{"compound": "Co3GeAl2", "space_group": "P4/mmm", "method": "PET-OMat-S (machine-learned potential)", "remark": "without LO-TO splitting", "highest phonon wavenumber at q = 0 (without LO–TO splitting) [1/cm]": 361}
{"compound": "LiFeTi2O6", "space_group": "R3", "method": "GGA-PBEsol", "remark": "not the ground state; without LO-TO splitting", "highest phonon wavenumber at q = 0 (without LO–TO splitting) [1/cm]": 710}
{"compound": "Ti4Si3GeSe4", "space_group": "I-42m", "method": "r2SCAN meta-GGA", "remark": "without LO-TO splitting", "highest phonon wavenumber at q = 0 (without LO–TO splitting) [1/cm]": 430}
{"compound": "TiSSe", "space_group": "Pmn21", "system": "on the lattice of SnSSe", "method": "rVV10", "remark": "without LO-TO splitting", "highest phonon wavenumber at q = 0 (without LO–TO splitting) [1/cm]": 335}
{"compound": "BaSn2Te3", "space_group": "C2/c", "method": "GGA-PBEsol", "remark": "without LO-TO splitting", "highest phonon wavenumber at q = 0 (without LO–TO splitting) [1/cm]": 144}
{"compound": "Lu3GaN", "space_group": "Pm-3m", "method": "GGA-PBEsol", "remark": "without LO-TO splitting", "highest phonon wavenumber at q = 0 (without LO–TO splitting) [1/cm]": 482}
{"compound": "Ba3Ca3Bi2SbH3", "space_group": "R32", "system": "at 8 GPa", "method": "HSE06 hybrid DFT", "remark": "without LO-TO splitting", "highest phonon wavenumber at q = 0 (without LO–TO splitting) [1/cm]": 1167}
{"compound": "Zn6S5Te", "space_group": "Cm", "method": "r2SCAN meta-GGA", "remark": "without LO-TO splitting", "highest phonon wavenumber at q = 0 (without LO–TO splitting) [1/cm]": 337}
{"compound": "Be4ZrTi", "space_group": "Immm", "system": "+0.5% biaxial strain in the (001) plane", "method": "HSE06 hybrid DFT", "remark": "without LO-TO splitting", "highest phonon wavenumber at q = 0 (without LO–TO splitting) [1/cm]": 626}
{"compound": "KNaCdS2", "space_group": "I-4m2", "method": "GGA-PBEsol", "remark": "without LO-TO splitting", "highest phonon wavenumber at q = 0 (without LO–TO splitting) [1/cm]": 293}
{"compound": "B3PSb2", "space_group": "P3m1", "method": "r2SCAN meta-GGA", "remark": "without LO-TO splitting", "highest phonon wavenumber at q = 0 (without LO–TO splitting) [1/cm]": 750}
{"compound": "GeInSbSe", "space_group": "P3m1", "system": "on the lattice of GeGaSbSe", "method": "r2SCAN+D3(BJ)", "remark": "without LO-TO splitting", "highest phonon wavenumber at q = 0 (without LO–TO splitting) [1/cm]": 276}
{"compound": "HgAg2SiTe4", "space_group": "I-42m", "method": "GGA-PBEsol", "remark": "without LO-TO splitting", "highest phonon wavenumber at q = 0 (without LO–TO splitting) [1/cm]": 339}
{"compound": "Pb3SnSe4", "space_group": "R-3m", "method": "DFT-LDA", "remark": "without LO-TO splitting", "highest phonon wavenumber at q = 0 (without LO–TO splitting) [1/cm]": 160}
{"compound": "CsInS2", "space_group": "R-3m", "method": "DFT-LDA", "remark": "without LO-TO splitting", "highest phonon wavenumber at q = 0 (without LO–TO splitting) [1/cm]": 287}
{"compound": "Nb4S3Se5", "space_group": "P3m1", "system": "-1.2% uniaxial strain along [1-100]", "method": "rVV10", "remark": "without LO-TO splitting", "highest phonon wavenumber at q = 0 (without LO–TO splitting) [1/cm]": 350}
{"compound": "SrLaAu2P2", "space_group": "P-3m1", "method": "HSE06 hybrid DFT", "remark": "without LO-TO splitting", "highest phonon wavenumber at q = 0 (without LO–TO splitting) [1/cm]": 255}
{"compound": "Be3ZnTe4", "space_group": "P-43m", "method": "GGA-PBEsol", "remark": "without LO-TO splitting", "highest phonon wavenumber at q = 0 (without LO–TO splitting) [1/cm]": 500}
{"compound": "full-Heusler MnCo2Ge", "system": "at 2.5 GPa", "method": "HSE06 hybrid DFT", "remark": "without LO-TO splitting", "highest phonon wavenumber at q = 0 (without LO–TO splitting) [1/cm]": 286}
{"compound": "full-Heusler TaFe2Al", "space_group": "Fm-3m", "method": "GGA-PBEsol", "remark": "without LO-TO splitting", "highest phonon wavenumber at q = 0 (without LO–TO splitting) [1/cm]": 346}
{"compound": "SrSiN2", "space_group": "I-42d", "system": "on the lattice of SrGeN2", "method": "GGA-PBEsol", "remark": "without LO-TO splitting", "highest phonon wavenumber at q = 0 (without LO–TO splitting) [1/cm]": 835}
{"compound": "hexagonal cadmium telluride", "system": "+1% uniaxial strain along [0001]", "method": "DFT-LDA", "remark": "without LO-TO splitting", "highest phonon wavenumber at q = 0 (without LO–TO splitting) [1/cm]": 153, "experiment": "unstrained CdTe (F-43m): highest zone-centre phonon = 141 cm⁻¹ (Raman scattering)"}
{"compound": "Sn2PbGeSe2Te2", "space_group": "Pm", "method": "r2SCAN+rVV10", "remark": "without LO-TO splitting", "highest phonon wavenumber at q = 0 (without LO–TO splitting) [1/cm]": 194}
{"compound": "Nb2GaSb3", "space_group": "P-4m2", "method": "PET-OMAD-S (machine-learned potential)", "remark": "without LO-TO splitting", "highest phonon wavenumber at q = 0 (without LO–TO splitting) [1/cm]": 237}
{"compound": "RbClF2", "space_group": "C2/m", "method": "GGA-PBEsol", "remark": "without LO-TO splitting", "highest phonon wavenumber at q = 0 (without LO–TO splitting) [1/cm]": 459}
{"compound": "V2Cr3", "space_group": "I4/mmm", "system": "-1% biaxial strain in the (110) plane", "method": "r2SCAN meta-GGA", "remark": "without LO-TO splitting", "highest phonon wavenumber at q = 0 (without LO–TO splitting) [1/cm]": 352}
{"compound": "SrMg5", "space_group": "P6/mmm", "method": "GGA-PBEsol", "remark": "without LO-TO splitting", "highest phonon wavenumber at q = 0 (without LO–TO splitting) [1/cm]": 239}
{"compound": "TiNH", "space_group": "F-43m", "system": "+1.5% shear strain between [001] and [110]", "method": "HSE06 hybrid DFT", "remark": "without LO-TO splitting", "highest phonon wavenumber at q = 0 (without LO–TO splitting) [1/cm]": 1216}
{"compound": "RbK2TeH", "space_group": "P4/mmm", "method": "MACE-MPA-0 (machine-learned potential)", "remark": "without LO-TO splitting", "highest phonon wavenumber at q = 0 (without LO–TO splitting) [1/cm]": 780}
{"compound": "CsCdTlF4", "space_group": "I4mm", "method": "GGA-PBEsol", "remark": "doubtful: two programs disagree under PBEsol; without LO-TO splitting", "highest phonon wavenumber at q = 0 (without LO–TO splitting) [1/cm]": 395}
{"compound": "MgTiGa2", "space_group": "P4/mmm", "system": "+0.8% uniaxial strain along [001]", "method": "GGA-PBEsol", "remark": "without LO-TO splitting", "highest phonon wavenumber at q = 0 (without LO–TO splitting) [1/cm]": 325}
{"compound": "RbNa2SbSeS3", "space_group": "Cm", "system": "on the lattice of CsNa2SbSeS3", "method": "GGA-PBEsol", "remark": "without LO-TO splitting", "highest phonon wavenumber at q = 0 (without LO–TO splitting) [1/cm]": 360}